{"formula": "ZrTe2", "sg": "P-3m1", "xc": "PBE+D3(BJ)", "a-axis lattice constant [Å]": 3.875, "c [Å]": 6.539, "experiment": "a = 3.952, c = 6.66 Å (hexagonal)"}
{"formula": "BiSbTe3", "sg": "R3m", "case": "two-dimensional structure, number of layers: 2", "xc": "DFT-LDA", "m_e* [m₀]": 0.08}
{"formula": "MnP-type NiSi", "sg": "Pnma", "case": "(100) surface, 7.8 Å film", "xc": "DFT (PBE)", "DOS near E_F (about ±0.2 eV) [states/eV per atom]": 0.517}
{"formula": "NiCoIrSi6", "sg": "P3m1", "case": "(11-20) facet, film 7.7 angstroms in thickness", "xc": "DFT-LDA", "DOS near E_F (about ±0.2 eV) [states/eV per atom]": 0.358}
{"formula": "CdTiCl6", "case": "sheet", "xc": "DFT (PBEsol)", "ionization energy [eV]": 7.78}
{"formula": "half-Heusler PdScSb", "xc": "DFT (PBEsol)", "remark": "doubtful: the gap is so narrow that the bands may be inverted", "m_e* [m₀]": 0.81}
{"formula": "AuNiMn2Sb2", "sg": "R3m", "case": "(11-20) facet, film 6.4 angstroms in thickness", "xc": "DFT (PBE)", "DOS near E_F (about ±0.2 eV) [states/eV per atom]": 0.497, "DOS spin polarization near E_F [%]": 7.91, "largest local spin magnetic moment μ_spin [μ_B]": 4.232}
{"formula": "Sn2HfS6", "sg": "R-3", "xc": "PET-OMat-S+D3(BJ) (machine-learned potential)", "wavenumber of the lowest-lying optical phonon at the Brillouin zone centre (negative if imaginary) [cm-1]": 38.77}
{"formula": "CuPt-ordered In2PAs", "sg": "R3m", "case": "neutral In-on-P antisite, 28-atom cell, from the pure elements", "xc": "SevenNet-0 (machine-learned potential)", "energy of formation [eV]": 1.41}
{"formula": "ordered GeS0.5Te0.5", "sg": "R3m", "case": "(11-20) facet, film 8.0 angstroms in thickness", "xc": "DFT (PBEsol)", "mean NN distance [Å]": 2.533, "slab thickness between the outermost nuclei [Å]": 6.347, "min. internuclear distance [Å]": 2.426}
{"formula": "orthorhombic BaCl2", "sg": "Pnma", "case": "(010) surface, 4.7 Å film", "xc": "r2SCAN meta-GGA", "specific surface energy [J/m²]": 0.21}
{"formula": "GaS", "sg": "R-3m", "case": "neutral F interstitial, S-rich chemical potentials, 64 atoms per supercell, biaxial ε_∥ = +2.4% in (0001)", "xc": "PBE+D3(BJ)", "remark": "doubtful", "energy of formation [eV]": -2.21}
{"formula": "CuCaF4", "sg": "I4/mcm", "xc": "DFT (PBE)", "largest local spin magnetic moment μ_spin [μ_B]": 0.704}
{"formula": "ordered AlP0.6As0.4", "sg": "R3m", "xc": "DFT (PBE)", "bulk modulus B_0 [GPa]": 76}
{"formula": "MgZnO2", "sg": "C2", "case": "neutral O vacancy (next to 2 Mg and 2 Zn), 36-atom cell, from the pure elements", "xc": "PBEsol+D3(BJ)", "remark": "doubtful: it includes the strain energy of another functional's geometry", "energy of formation [eV]": 5.17}
{"formula": "SnZrS4", "sg": "P2/m", "case": "two-dimensional structure, number of layers: 2", "xc": "PBE+D3(BJ)", "computed band gap [eV]": 0.22}
{"formula": "CoScTe", "sg": "F-43m", "case": "(110) facet, film 8.4 angstroms in thickness", "xc": "RPBE", "remark": "doubtful: it includes the strain energy of another functional's geometry", "specific surface energy [J/m²]": 0.96}
{"formula": "SnSiGeO6", "sg": "P1", "xc": "DFT (PBEsol)", "m_e* [m₀]": 0.47}
{"formula": "ordered Si0.5Ge0.5", "sg": "R-3m", "case": "(11-20) facet, 5.9 Å slab, dangling bonds saturated with H", "xc": "DFT (PBEsol)", "ionization energy [eV]": 4.69}
{"formula": "gamma-TaNO", "case": "(001) facet, film 19.2 angstroms in thickness", "xc": "PBE0@PBE", "ionization energy [eV]": 7.18}
{"formula": "Ti", "sg": "Im-3m", "xc": "DFT-LDA", "volume per atom [Å^3/atom]": 15.9, "experiment": "volume 17.68 Å³/atom (298 K, diffraction)"}
{"formula": "NiRuGeSi", "sg": "P21", "xc": "DFT (PBE)", "min. internuclear distance [Å]": 2.412}
{"formula": "CoMnGe2", "sg": "P6/mmm", "xc": "RPBE", "remark": "doubtful: it includes the strain energy of another functional's geometry", "formation enthalpy [eV per atom]": -0.11}
{"formula": "WC-type TaN", "case": "(11-20) facet, film 5.9 angstroms in thickness", "xc": "revPBE", "work function [eV]": 4.26, "experiment": "TaN (phase not stated): work function 4.3 eV (film, approximate, gate metal)"}
{"formula": "CuBiSeO", "sg": "P4/nmm", "case": "neutral O vacancy defect, supercell of 32 atoms", "xc": "DFT-LDA", "mean outward relaxation of the nearest neighbours around the defect [Å]": -0.040, "maximum host-atom displacement [Å]": 0.211}
{"formula": "ordered Sn0.25Ge0.25Si0.5O2", "sg": "Imm2", "xc": "r2SCAN meta-GGA", "m_e* [m₀]": 0.33}
{"formula": "paraguanajuatite (Bi2Se3)", "xc": "r2SCAN+D3(BJ)", "a-axis lattice constant [Å]": 4.143, "c [Å]": 29.25, "ρ [g cm⁻³]": 7.502, "mean NN distance [Å]": 2.897, "average spacing between neighboring layers [Å]": 9.750, "experiment": "a = 4.14, c = 28.7 Å (tetradymite, 298 K), density 7.7 g/cm³ (293 K)"}
{"formula": "MoSeTe", "sg": "Cm", "case": "sheet, 1 layer", "xc": "rev-vdW-DF2", "remark": "doubtful", "electron affinity (EA) [eV]": 4.40}
{"formula": "TaNb2BiO10", "sg": "Amm2", "case": "Sn substituting for Nb (site 1 of 2), 1 in 4", "xc": "DFT-LDA", "remark": "doubtful: the moment doesn't fit the electron count, so bands are partly filled on this k-mesh", "net spin magnetisation per cell [μ_B]": 0.898, "largest local spin magnetic moment μ_spin [μ_B]": 0.171}
{"formula": "orthorhombic NiGe", "case": "(010) facet, film 8.7 angstroms in thickness", "xc": "DFT (PBEsol)", "remark": "doubtful: it includes the strain energy of another functional's geometry", "specific surface energy [J/m²]": 1.69}
{"formula": "VGaC2", "sg": "Cm", "case": "neutral C vacancy defect (site 8 of 10), supercell of 40 atoms", "xc": "AM05", "computed largest energy gap near the Fermi level [eV]": 0.319, "computed electronic gap between occupied and empty levels [eV]": 0.000}
{"formula": "NbMoSe4", "sg": "P-6m2", "xc": "GFN1-xTB (tight binding)", "remark": "doubtful: it relaxed to a cell whose proportions differ from the given one's by over 8%", "DOS near E_F (about ±0.4 eV) [states/eV per atom]": 0.555}